Computed values

formula & space group & case & functional & result & lab value \\
\hline
barium strontium titanium oxide (BaSrTi$_{2}$O$_{6}$) & I4mm, tetragonal & - & HSE06 & calculated least direct gap 3.35 eV & BaSrTi2O6 (alloy, Pm-3m): smallest direct gap = 3.96 eV (film, optical transmittance) \\
CaHf2Pd2 & I4/mmm & - & r2SCAN & volume 20.4 Å³/atom & - \\
Na3LiMo2O8 & P4332 & interstitial Na & r2SCAN & binding energy of one added Na atom -0.47 eV; voltage for one added Na atom -0.47 V; volume that one added Na atom takes up 25.0 Å³; change of the cell's net moment with one Na atom added 1 μB; voltage at which the first Na enters -0.47 V & - \\
F|Ge2|CH3 at −2.5% strain with 12×10¹² holes per cm² & - & - & Quantum ESPRESSO (PBE, charged gate) & gate voltage -3.45 V; capacitance-equivalent thickness 1.79 nm & - \\